DFT results

PET-OMat-S+D3(BJ) (machine-learned potential) predicts that zincblende ZnO (-1.2% biaxial strain in the (001) plane) has a cell volume per atom of 12.0 Å³/atom. Experiment gives unstrained ZnO (P63mc) a volume of 11.90 Å³/atom (293 K, diffraction). DFT-LDA gives Heusler TiPd2Al in Fm-3m a cell volume per atom of 14.3 Å³/atom.